[r2SCAN+D4] Cd2Zn2S3Se [R3m], (11-20) surface, 6.0 Å film: computed energy band gap = 2.29 eV
[DFT-HSE06] Cs2AgF5 [P4/mmm, #123] (remark: doubtful: the cells may be in different spin or electronic states, so their differences needn't come from the stated change): computed widest gap in the density of states around E_F = 3.271 eV, computed occupied-unoccupied gap = 1.739 eV
[DFT-HSE06] FeSi2 [P4/mmm], (001) surface, 15.3 Å film: work function = 5.72 eV [expt.: FeSi2 (Cmce): work function = 4.7 eV (film, ultraviolet photoelectron spectroscopy)]
[DFT-PBEsol] CdZnS2 [P-4m2], (100) surface, 5.9 Å film: surface energy σ = 0.50 J/m2
[DFT-r2SCAN] Ba2CaMg3 [P4/mmm, #123]: electronic DOS in a window of about ±0.4 eV centered on the Fermi energy = 0.888 states/eV per atom
[BEEF-vdW] (11-20) IrCo3Ni surface [R3m, #160], 5.1-Å-thick slab: electronic DOS in a window of about ±0.2 eV centered on the Fermi energy = 1.306 states/eV per atom, spin polarisation of the electronic states near the Fermi level = -44.16 %, largest atomic spin magnetic moment = 1.880 μ_B
[DFT-PBEsol] Zn4SSe3 [P3m1], (11-20) surface, 5.9 Å film: VBM depth below vacuum = 5.99 eV
[SevenNet-l3i5+D3(BJ) (machine-learned potential)] ordered In0.2Al0.8P [Cm, #8], Mg-for-In substitution, substitution level 1/5: substitution energy E_sub = -0.46 eV